Simulation summary

* PtRu (P4/mmm, No. 123), Pd-on-Pt substitution (PdPt), biaxial ε_∥ = -1.6% on (001), 25% Pd: DFT-LDA electronic density of states near the Fermi level (within about 0.4 eV) 1.329 states/eV per atom
* PdZrCu2 (P4/mmm, No. 123): r2SCAN meta-GGA electronic density of states near the Fermi level (within about 0.4 eV) 0.743 states/eV per atom
* Ta4NbC5 (R-3m): LAK electronic density of states near the Fermi level (within about 0.4 eV) 0.302 states/eV per atom
* NbAs2 (I4/mmm, No. 139), neutral As antisite on the Nb site (AsNb), 27-atom host supercell: r2SCAN meta-GGA electronic density of states near the Fermi level (within about 0.4 eV) 0.408 states/eV per atom
* A7 Sb, substitutional Sn (SnSb), substituted fraction x = 1/32: GGA-PBEsol (remark: doubtful) electronic density of states near the Fermi level (within about 0.4 eV) 0.182 states/eV per atom
* Cu12Sn2SiGe (Fmm2): GGA-PBE electronic density of states near the Fermi level (within about 0.4 eV) 0.260 states/eV per atom, mixing enthalpy with respect to Pmm2 Cu6SnGe and Pmm2 Cu6SnSi 0.349 meV/atom
* PdBi (P63/mmc, No. 194), neutral H at an interstitial site (H_{i}), 32-atom host supercell: GGA-PBEsol electronic density of states near the Fermi level (within about 0.4 eV) 0.459 states/eV per atom
* WMo2C3 (P-6m2), Hf substituting for W, 1 in 4: GGA-PBEsol electronic density of states near the Fermi level (within about 0.4 eV) 0.285 states/eV per atom
* PdCu3 (P4/mmm), under -2% of biaxial strain in the (001) plane: GGA-PBEsol electronic density of states near the Fermi level (within about 0.4 eV) 0.364 states/eV per atom
* CdNaO2 (R-3m, No. 166): GGA-PBE (remark: doubtful) electronic density of states near the Fermi level (within about 0.4 eV) 0.925 states/eV per atom
* C49 TiSi2 (Cmcm, No. 63): LDA (VWN) electronic density of states near the Fermi level (within about 0.4 eV) 0.296 states/eV per atom
* SnTaSe4 (P-3m1, No. 164): PBE+D3(BJ) electronic density of states near the Fermi level (within about 0.4 eV) 0.314 states/eV per atom
* Ag (Fm-3m): r²SCAN+D3(BJ)-ATM electronic density of states near the Fermi level (within about 0.4 eV) 0.281 states/eV per atom
* MoNbS4 (P-6m2, No. 187): r²SCAN+rVV10 electronic density of states near the Fermi level (within about 0.4 eV) 0.353 states/eV per atom
* L11 PtPd (R-3m), neutral Pd-on-Pt antisite, 32-atom cell: GGA-PBEsol (remark: doubtful) electronic density of states near the Fermi level (within about 0.4 eV) 1.556 states/eV per atom
* HfZr5N6 (P-6m2), C substituting for N (site 1 of 3), 5.56% C: GGA-PBEsol electronic density of states near the Fermi level (within about 0.4 eV) 0.259 states/eV per atom
* PtTiSSe3 (P3m1, No. 156), neutral H at an interstitial site (H_{i}), 24-atom host supercell: PBE+D3(BJ) (remark: doubtful) electronic density of states near the Fermi level (within about 0.4 eV) 0.350 states/eV per atom
* ordered Mo0.5W0.5CrSi4 (P-1, No. 2): GGA-PBEsol electronic density of states near the Fermi level (within about 0.4 eV) 0.168 states/eV per atom, mixing enthalpy with respect to C2/m WCrSi4 and C2/m MoCrSi4 -0.288 meV/atom
* FeNiS2, sheet: r2SCAN meta-GGA electronic density of states near the Fermi level (within about 0.4 eV) 0.769 states/eV per atom, spin polarization P close to the Fermi level 29.43 %, highest spin magnetic moment among all atomic sites 2.944 μ_B
* beta-FeB (Pnma): GGA-PBEsol electronic density of states near the Fermi level (within about 0.4 eV) 0.794 states/eV per atom, spin polarization P close to the Fermi level -64.68 %, highest spin magnetic moment among all atomic sites 1.184 μ_B [experiment: ordered moment = 1.1 μB (for Fe, 4 K, magnetisation)]
* PtFe6Ge (P4/mmm, No. 123): DFT-LDA electronic density of states near the Fermi level (within about 0.4 eV) 1.081 states/eV per atom, spin polarization P close to the Fermi level -16.38 %, highest spin magnetic moment among all atomic sites 2.438 μ_B
* SnInPd (P3m1, No. 156): r2SCAN meta-GGA electronic density of states near the Fermi level (within about 0.4 eV) 0.382 states/eV per atom
* ordered Sn0.25Si0.25Ge0.5SSe (Pm, No. 6): r²SCAN+D3(BJ) (remark: doubtful) electronic density of states near the Fermi level (within about 0.4 eV) 0.086 states/eV per atom
* NbTa2N3 (P-6, No. 174): DFT-LDA electronic density of states near the Fermi level (within about 0.4 eV) 0.119 states/eV per atom
* PdSe2 (Pa-3, No. 205), Co-on-Pd substitution (CoPd), doped with 25% cobalt: revPBE electronic density of states near the Fermi level (within about 0.4 eV) 0.620 states/eV per atom
* AgCo (R-3m, No. 166), Cd-on-Ag substitution (CdAg), substituted fraction x = 1/16: r2SCAN meta-GGA electronic density of states near the Fermi level (within about 0.4 eV) 0.583 states/eV per atom, spin polarization P close to the Fermi level -53.84 %, net spin magnetisation per cell 29.65 μ_B, highest spin magnetic moment among all atomic sites 2.045 μ_B
* Si2GeC (P-4m2, No. 115), neutral Si antisite on the Ge site (SiGe), 32-atom host supercell: DFT-LDA electronic density of states near the Fermi level (within about 0.4 eV) 0.158 states/eV per atom
* Zr2CS MAX phase: AM05 electronic density of states near the Fermi level (within about 0.4 eV) 0.236 states/eV per atom
* MnP-type PtGe, Ga-on-Ge substitution (GaGe), substituted fraction x = 1/16: GGA-PBEsol electronic density of states near the Fermi level (within about 0.4 eV) 0.262 states/eV per atom
* RuNbO4 (Cmmm): optB88-vdW electronic density of states near the Fermi level (within about 0.4 eV) 0.624 states/eV per atom, highest spin magnetic moment among all atomic sites 0.002 μ_B
* InSbTe3, Pb substituting for Sb in a sheet, 25% Pb: PBE+D3(BJ) (remark: doubtful) electronic density of states near the Fermi level (within about 0.4 eV) 0.263 states/eV per atom
* ScHfMg2Ca2Ge4 (Amm2, No. 38): GGA-PBE electronic density of states near the Fermi level (within about 0.4 eV) 0.364 states/eV per atom